FeNiCu2 (#99) / r2SCAN / unit cell dimension a 2.524 angstrom / c-axis lattice parameter 7.128 angstrom / D_calc 8.839 g cm⁻³ / mean nearest-neighbor separation 2.495 angstrom
Sb2Se2Te (#166) / rev-vdW-DF2 / unit cell dimension a 4.158 angstrom / c-axis lattice parameter 28.99 angstrom / D_calc 6.073 g cm⁻³ / mean nearest-neighbor separation 2.905 angstrom / smallest first-neighbour distance of antimony 2.839 angstrom / longest Sb–X distance (X = first-shell neighbor) 3.169 angstrom [experiment: a = 4.105 Å (tetradymite type)]
chalcopyrite zinc tin phosphide (#122) / r2SCAN / unit cell dimension a 5.650 angstrom / c-axis lattice parameter 11.33 angstrom / D_calc 4.519 g cm⁻³ / mean nearest-neighbor separation 2.415 angstrom / smallest first-neighbour distance of tin 2.521 angstrom / longest Sn–X distance (X = first-shell neighbor) 2.521 angstrom [experiment: a = 5.651 Å, density 4.527 g/cm³ (chalcopyrite, X-ray)]
H4GeNCl3 (#146), at 0.5 GPa / HSE06+D3 / unit cell dimension a 7.076 angstrom / c-axis lattice parameter 10.87 angstrom / D_calc 2.082 g cm⁻³ / mean nearest-neighbor separation 1.588 angstrom / smallest first-neighbour distance of germanium 2.357 angstrom / longest Ge–X distance (X = first-shell neighbor) 2.357 angstrom
CsCuS (#63), uniaxially strained by +1.2% along [010] / r2SCAN / unit cell dimension a 5.318 angstrom / lattice parameter b 15.10 angstrom / c-axis lattice parameter 5.066 angstrom / D_calc 3.730 g cm⁻³ / mean nearest-neighbor separation 2.624 angstrom / smallest first-neighbour distance of sulfur 2.148 angstrom
Ge2Bi2STe4 (#160) / r2SCAN+rVV10 / unit cell dimension a 4.185 angstrom / c-axis lattice parameter 53.18 angstrom / D_calc 6.828 g cm⁻³ / mean nearest-neighbor separation 2.902 angstrom
H2HgNCl (#51), uniaxially strained by +0.5% along [010] / HSE06+D3 / unit cell dimension a 6.787 angstrom / lattice parameter b 4.407 angstrom / c-axis lattice parameter 5.062 angstrom / D_calc 5.529 g cm⁻³ / mean nearest-neighbor separation 1.489 angstrom / smallest first-neighbour distance of mercury 2.085 angstrom [experiment: unstrained H2HgNCl (phase not stated): density 5.38 g/cm³ (298 K)]
MoN2F4 (#2) / r2SCAN+rVV10 / unit cell dimension a 3.263 angstrom / lattice parameter b 4.477 angstrom / c-axis lattice parameter 7.582 angstrom / D_calc 3.028 g cm⁻³ / mean nearest-neighbor separation 1.686 angstrom / smallest first-neighbour distance of nitrogen 1.093 angstrom
hexagonal sodium phosphide / HSE06 / unit cell dimension a 4.926 angstrom / c-axis lattice parameter 8.774 angstrom / D_calc 1.800 g cm⁻³ / mean nearest-neighbor separation 2.871 angstrom [experiment: a = 4.98, c = 8.797 Å (Na3As type), density 1.74 g/cm³ (Na3As type, 298 K)]
LiCl2 (#2) / PBEsol / unit cell dimension a 4.055 angstrom / lattice parameter b 4.120 angstrom / c-axis lattice parameter 9.320 angstrom / D_calc 1.907 g cm⁻³ / mean nearest-neighbor separation 2.266 angstrom
CoTeI (Pmmn), at 3 GPa / r2SCAN+rVV10 / unit cell dimension a 3.738 angstrom / lattice parameter b 5.027 angstrom / c-axis lattice parameter 7.663 angstrom / D_calc 7.229 g cm⁻³ / mean nearest-neighbor separation 2.528 angstrom / smallest first-neighbour distance of cobalt 2.515 angstrom
VPt (#123), +1% (001) biaxial strain / r2SCAN / unit cell dimension a 2.711 angstrom / c-axis lattice parameter 3.860 angstrom / D_calc 14.40 g cm⁻³ / mean nearest-neighbor separation 2.711 angstrom / smallest first-neighbour distance of platinum 2.711 angstrom / longest Pt–X distance (X = first-shell neighbor) 2.721 angstrom [experiment: unstrained VPt (P4/mmm): a = 2.694, c = 3.88 Å (diffraction)]
La3PS2 (#12) / r2SCAN / unit cell dimension a 7.284 angstrom / lattice parameter b 12.62 angstrom / c-axis lattice parameter 4.210 angstrom / D_calc 5.379 g cm⁻³ / mean nearest-neighbor separation 2.961 angstrom / average distance from S to its 6 nearest neighbors 2.985 angstrom
RbYIn2F6 (#146), at 1.5 GPa / PBEsol / unit cell dimension a 6.632 angstrom / c-axis lattice parameter 14.91 angstrom / D_calc 4.542 g cm⁻³ / mean nearest-neighbor separation 2.296 angstrom / smallest first-neighbour distance of fluorine 2.135 angstrom / longest F–X distance (X = first-shell neighbor) 2.438 angstrom
GeSi5 (#156) / PBEsol / unit cell dimension a 3.868 angstrom / c-axis lattice parameter 9.471 angstrom / D_calc 2.883 g cm⁻³ / mean nearest-neighbor separation 2.358 angstrom
titanium digermanide (#180) / r2SCAN / unit cell dimension a 4.913 angstrom / c-axis lattice parameter 6.793 angstrom / D_calc 6.775 g cm⁻³ / mean nearest-neighbor separation 2.670 angstrom [experiment: TiGe2 (TiSi2 type, Fddd): density 6.69 g/cm³ (X-ray)]